[HSE] tetragonal Sr2SnO4 (P42/ncm): calculated smallest direct gap = 4.66 eV [expt.: Sr2SnO4 (Cmce): optical gap 4.6 eV (roughly, at an unstated temperature, by optical absorption)]
[r2SCAN+rVV10] monoclinic Ba2Mg15Al2 (001) (C2/m), same orientation, cut at a different position: E_surf = 0.8 J m⁻²